[PBEsol] CsCuSe [Cmcm], +2.4% uniaxial strain along [100], other dimensions held (remark: without LO-TO splitting): highest phonon wavenumber at q = 0 (without LO–TO splitting) = 338 1/cm
[PBEsol] ordered Cd₀.₂₅Zn₀.₇₅Se [R3m], +1.2% equibiaxial strain in (112̄0) (remark: without LO-TO splitting): highest phonon wavenumber at q = 0 (without LO–TO splitting) = 229 1/cm
[LDA] β-lead dioxide, uniaxially strained by -1.5% along [100] (remark: doubtful: the cells may differ in a second way, such as a distortion that only some of them made, so their differences needn't come from the stated change; without LO-TO splitting): highest phonon wavenumber at q = 0 (without LO–TO splitting) = 662 1/cm; vs measured: unstrained PbO2 (P42/mnm): highest zone-centre phonon = 653 cm⁻¹ (Raman)
[r²SCAN] silicon ditelluride [I4̄2d] (remark: without LO-TO splitting): highest phonon wavenumber at q = 0 (without LO–TO splitting) = 378 1/cm
[Stillinger-Weber (force field)] Zn₇S₃Te₄ [Imm2] (remark: without LO-TO splitting): highest phonon wavenumber at q = 0 (without LO–TO splitting) = 457 1/cm
[r²SCAN] Pb4MgSe5 [R-3m] (remark: without LO-TO splitting): highest phonon wavenumber at q = 0 (without LO–TO splitting) = 233 1/cm
[PET-OMat-S (machine-learned potential)] ordered PdNiGe₀.₅Si₀.₅ [P4mm] (remark: without LO-TO splitting): highest phonon wavenumber at q = 0 (without LO–TO splitting) = 401 1/cm
[r²SCAN+D3(BJ)] CsNa4CuO2Se [P4/mmm] (remark: without LO-TO splitting): highest phonon wavenumber at q = 0 (without LO–TO splitting) = 670 1/cm
[r²SCAN] Fe2AlSi [P4/mmm], -3.6% biaxial strain in the (100) plane, other dimensions held (remark: without LO-TO splitting): highest phonon wavenumber at q = 0 (without LO–TO splitting) = 457 1/cm
[SevenNet-0 (machine-learned potential)] Al₄N₂PSb [Pm] (remark: without LO-TO splitting): highest phonon wavenumber at q = 0 (without LO–TO splitting) = 518 1/cm
[optPBE-vdW] CdCl2-type magnesium chloride, +3.6% [11̄00]/[112̄0] shear strain (remark: without LO-TO splitting): highest phonon wavenumber at q = 0 (without LO–TO splitting) = 339 1/cm
[r²SCAN] RbHgScF₆ [P312], +2.4% [112̄0] uniaxial strain, lateral dimensions fixed (remark: without LO-TO splitting): highest phonon wavenumber at q = 0 (without LO–TO splitting) = 473 1/cm
[MACE-MPA-0 (machine-learned potential)] CoRu3Ni4 [P4/mmm], on the lattice of CoPt3Ni4 (remark: without LO-TO splitting): highest phonon wavenumber at q = 0 (without LO–TO splitting) = 192 1/cm
[PBEsol] TaVN₂ [Pmm2] (remark: without LO-TO splitting): highest phonon wavenumber at q = 0 (without LO–TO splitting) = 648 1/cm
[r²SCAN] CuCdAs [P6₃mc], lattice fixed to that of CuZnAs (remark: without LO-TO splitting): highest phonon wavenumber at q = 0 (without LO–TO splitting) = 254 1/cm
[HSE06] LaZn₂Al₂ [P4/mmm], lattice fixed to that of SrZn₂Al₂ (remark: without LO-TO splitting): highest phonon wavenumber at q = 0 (without LO–TO splitting) = 276 1/cm
[r²SCAN] Mg₂Co₃Ga [R3̄m], +1% equibiaxial strain in (0001) (remark: without LO-TO splitting): highest phonon wavenumber at q = 0 (without LO–TO splitting) = 327 1/cm
[AM05] Pt2AgGa2 [P-3m1] (remark: without LO-TO splitting): highest phonon wavenumber at q = 0 (without LO–TO splitting) = 218 1/cm
[r²SCAN] CsAsSTe [R3m] (remark: without LO-TO splitting): highest phonon wavenumber at q = 0 (without LO–TO splitting) = 234 1/cm
[r²SCAN] InGa₆P₇ [R3m], under 4 GPa pressure (remark: without LO-TO splitting): highest phonon wavenumber at q = 0 (without LO–TO splitting) = 412 1/cm
[PET-OMAD-S (machine-learned potential)] ordered In₀.₅Ga₀.₅As₀.₇₅Sb₀.₂₅ [P3m1], uniaxially strained by +1.6% along [11̄00] (remark: without LO-TO splitting): highest phonon wavenumber at q = 0 (without LO–TO splitting) = 240 1/cm
[r²SCAN] BaSn2Te3 [P-3m1] (remark: without LO-TO splitting): highest phonon wavenumber at q = 0 (without LO–TO splitting) = 132 1/cm
[HSE06] Mg₃AuN [Pm3̄m] (remark: without LO-TO splitting): highest phonon wavenumber at q = 0 (without LO–TO splitting) = 517 1/cm
[r²SCAN] LiRh₂Al [Fm3̄m], lattice fixed to that of MnRh₂Al (remark: without LO-TO splitting): highest phonon wavenumber at q = 0 (without LO–TO splitting) = 416 1/cm
[r²SCAN+D3(BJ)-ATM] BaHgO2 [P63/mmc] (remark: without LO-TO splitting): highest phonon wavenumber at q = 0 (without LO–TO splitting) = 713 1/cm
[LDA] AsPTe₃ [Cm] (remark: without LO-TO splitting): highest phonon wavenumber at q = 0 (without LO–TO splitting) = 269 1/cm
[MACE-MPA-0 (machine-learned potential)] InGa₅P₃Sb₃ [P3m1], lattice fixed to that of InAl₅P₃Sb₃ (remark: without LO-TO splitting): highest phonon wavenumber at q = 0 (without LO–TO splitting) = 341 1/cm
[HSEsol] Ti₆ZnSn [Pm3̄] (remark: without LO-TO splitting): highest phonon wavenumber at q = 0 (without LO–TO splitting) = 362 1/cm
[r²SCAN] NiCu₃In₂ [P3̄m1], +2.4% equibiaxial strain in (101̄0) (remark: without LO-TO splitting): highest phonon wavenumber at q = 0 (without LO–TO splitting) = 196 1/cm
[HSE06] VPd₂Zn [P4/mmm] (remark: without LO-TO splitting): highest phonon wavenumber at q = 0 (without LO–TO splitting) = 271 1/cm
[B3LYP] NaLa₂AgTe₄ [P2/m] (remark: without LO-TO splitting): highest phonon wavenumber at q = 0 (without LO–TO splitting) = 155 1/cm
[r²SCAN] Ge5C3 [Cm], +2% biaxial strain in the (001) plane (remark: without LO-TO splitting): highest phonon wavenumber at q = 0 (without LO–TO splitting) = 834 1/cm